Computed values

Bi<sub>2</sub>NaO<sub>6</sub>Ta [No. 146], +3% (10-10) biaxial strain | HSEsol | calculated band gap 4.0 eV
lanthanum oxyiodide (LaOI) [No. 129] | rev-vdW-DF2 (remark: doubtful: two programs disagree under rev-vdW-DF2) | lattice thermal conductivity along the c axis at 300 K 1.044 W/(m K)
Sb<sub>4</sub>SeTe<sub>5</sub> [No. 166] | r2SCAN+rVV10 (remark: doubtful: the gap is so narrow that the bands may be inverted) | mean electron mass 0.10 m_e
AgCuInSe<sub>4</sub>Tl [No. 82] | DFT (PBEsol) | bulk modulus 56 GPa
D022 Pt<sub>3</sub>Ta | DFT (PBEsol) | bulk modulus 295 GPa
As<sub>2</sub>S<sub>6</sub>Sn<sub>3</sub> [No. 147] | PET-OMat-S (machine-learned potential) | volume 26 Å³/atom
LaRu2GeP [I4mm] | DFT (PBEsol) | elastic constant C33 169.2 GPa | elastic constant C44 86.66 GPa | Drude plasma energy (mean over directions) 3.982 eV | Drude plasma energy (in the basal plane) 3.110 eV | Drude plasma energy (along c) 5.313 eV | resistivity times mean free path, ρλ (mean over directions) 15.70 10⁻¹⁶ Ω m²
Cd<sub>3</sub>HgS<sub>3</sub>Te [No. 156] | Stillinger-Weber (force field) | lowest optical phonon at the zone centre (negative if imaginary) 45.77 cm⁻¹
PZT 50/50 (Pb<sub>2</sub>ZrTiO<sub>6</sub>) [No. 8] | MACE-MPA-0 (machine-learned potential) | shear modulus (Hill average) 21.18 GPa | Young's modulus (Hill average) 59.18 GPa | Poisson's ratio (Hill average) 0.397 | longitudinal speed of sound in a polycrystal 4.068 km/s | transverse speed of sound in a polycrystal 1.681 km/s | elastic Debye temperature 232.8 K; vs experimental value: PbZr0.5Ti0.5O3 (alloy): shear modulus = 30 GPa (ceramic, sample possibly porous)
LiSb<sub>3</sub>Ti<sub>2</sub> [No. 115], keeping the Ti<sub>2</sub>ZnSb<sub>3</sub> lattice | LDA (VWN) | density of states within about 0.2 eV of the Fermi level 0.770 states/eV per atom
AlBN<sub>2</sub> [No. 115] | PET-MAD-S 1.6 (machine-learned potential) | volume 8 Å³/atom
CuNiP<sub>2</sub>Sr [No. 119] | DFT (r2SCAN) | resistivity from phonons at 300 K (in the basal plane) 22.48 μΩ cm | resistivity from phonons at 300 K (along c) 22.50 μΩ cm | electron-phonon coupling constant λ 0.309 | electrons' mean free path at 300 K 8.734 nm
PbTe<sub>4</sub>Zn<sub>3</sub> [No. 160], keeping the HgZn<sub>3</sub>Te<sub>4</sub> lattice | hybrid DFT (HSE06) (remark: without LO-TO splitting) | top optical phonon 202 cm-1
InMgSc<sub>2</sub> [No. 123] | SG4 | resistivity times mean free path, ρλ (mean over directions) 16.37 10⁻¹⁶ Ω m² | resistivity times mean free path, ρλ (in the basal plane) 14.97 10⁻¹⁶ Ω m² | resistivity times mean free path, ρλ (along c) 20.12 10⁻¹⁶ Ω m² | Poisson's ratio (Hill average) 0.249 | longitudinal speed of sound in a polycrystal 5.134 km/s | transverse speed of sound in a polycrystal 2.967 km/s
AgCuIr<sub>2</sub> [No. 123], keeping the RuIr<sub>2</sub>Cu lattice | DFT (r2SCAN) | density of states within about 0.2 eV of the Fermi level 1.470 states/eV per atom | mean Fermi velocity 3.159 10⁵ m/s | Drude plasma energy (mean over directions) 7.014 eV | Drude plasma energy (in the basal plane) 7.589 eV | Drude plasma energy (along c) 5.690 eV | resistivity times mean free path, ρλ (mean over directions) 4.854 10⁻¹⁶ Ω m²
Sr2AuO2I [R-3m] | DFT (r2SCAN) (remark: doubtful) | hole mass (harmonic mean over directions) 6.565 m_e
GeO<sub>4</sub>Si [No. 65], [001], [100] shear strain component = +4.5% | DFT (r2SCAN) | energy relative to the unstrained cell 12.58 meV/atom | shear stress 10.46 GPa
NiAs-type palladium monotelluride, -0.5% (0001) biaxial strain | hybrid DFT (HSE06) (remark: without LO-TO splitting) | top optical phonon 177 cm-1
ferroelectric orthorhombic hafnium oxide, under uniaxial strain of -3% in the [001] direction | r2SCAN0 | calculated smallest direct gap 7.446 eV; vs experimental value: unstrained HfO2 (monoclinic, P21/c): smallest direct gap = 5.61 eV (powder, 300 K, diffuse reflectance)
rock-salt sodium chloride [No. 225] | M05 | calculated band gap 7.8 eV; vs experimental value: band gap = 8.6 eV (298 K)
CSiTa<sub>2</sub> [No. 194] | SevenNet-0 (machine-learned potential) (remark: without LO-TO splitting) | top optical phonon 567 cm-1
LaPdAuZn [R3m] | hybrid DFT (HSE06) | elastic constant C13 58.33 GPa | elastic constant C33 109.1 GPa | elastic constant C44 26.96 GPa | Poisson's ratio (Hill average) 0.337 | longitudinal speed of sound in a polycrystal 3.537 km/s | transverse speed of sound in a polycrystal 1.754 km/s
Mg2YPt2 [I4/mmm] | r2SCAN+SOC | density of states within about 0.2 eV of the Fermi level 0.456 states/eV per atom
CaO<sub>3</sub>Pd [No. 186] | DFT (PBEsol) | energy of formation -1.4 eV/atom
A15 tungsten | DFT (PBEsol) (remark: without LO-TO splitting) | top optical phonon 254 cm-1
Ti2GeSi3 [C2] | SG4 | density of states within about 0.2 eV of the Fermi level 0.376 states/eV per atom
niobium phosphide (NbP) [No. 63] | PET-OMat-S (machine-learned potential) (remark: without LO-TO splitting) | top optical phonon 393 cm-1; vs experimental value: NbP (non-centrosymmetric body-centred tetragonal (NbAs type), I41md): highest zone-centre phonon = 389.2 cm⁻¹ (single crystal, 300 K, polarized micro-Raman)
Ge2Sn3 [Imma] | PET-OMAD-S (machine-learned potential) (remark: without LO-TO splitting) | top optical phonon 224 cm-1
spinel cadmium aluminate | WC | calculated smallest direct gap 2.754 eV
SbTiZn<sub>2</sub> [No. 119] | MACE-MPA-0 (machine-learned potential) | elastic constant C44 57.14 GPa | Poisson's ratio (Hill average) 0.260 | longitudinal speed of sound in a polycrystal 4.979 km/s | transverse speed of sound in a polycrystal 2.837 km/s | elastic Debye temperature 365.3 K
CFe<sub>2</sub>Ga<sub>2</sub>Y [No. 123], -3% (001) biaxial strain | SOGGA | density of states within about 0.2 eV of the Fermi level 0.562 states/eV per atom | energy relative to the unstrained cell 34.46 meV/atom | mean in-plane stress, positive in tension -14.75 GPa
BeMgSe<sub>2</sub> [No. 115] | hybrid DFT (HSE06) | calculated band gap 3.7 eV